InCd2SbS4Br2 in Cm was studied in PET-MAD-S 1.6 (machine-learned potential), where its ΔE_f equals -0.7 eV atom⁻¹.
Within DFT-LDA, AlTlSSe in R3m is found to have a ΔE_f of -0.8 eV atom⁻¹.
Within GGA-PBEsol, VWN2 in Imm2 is found to have a ΔE_f of -0.9 eV atom⁻¹.
Within GGA-PBE, LiCsTeO4 in I-4 is found to have a ΔE_f of -1.5 eV atom⁻¹.
thortveitite-type In2Ge2O7 in C2/m was studied in GGA-PBEsol, where its ΔE_f equals -1.7 eV atom⁻¹.
A 2D slab of HgSnS2 in R3m (1L) was studied in PET-OMAD-S (machine-learned potential) (remark: doubtful: it includes the strain energy of another functional's geometry), where its ΔE_f equals -0.1 eV atom⁻¹.
In3Ni2 in P-3m1 was studied in PBE+D2 (remark: doubtful: it includes the strain energy of another functional's geometry), where its ΔE_f equals 0.0 eV atom⁻¹. When it is measured, the formation enthalpy is -104 kJ/mol (at 298 K).
Within RPBE, corundum-type Ti2O3 in R-3c (remark: doubtful: it includes the strain energy of another functional's geometry) is found to have a ΔE_f of -2.8 eV atom⁻¹. In the lab, it shows a formation enthalpy of -1521 kJ/mol (trigonal, 298 K).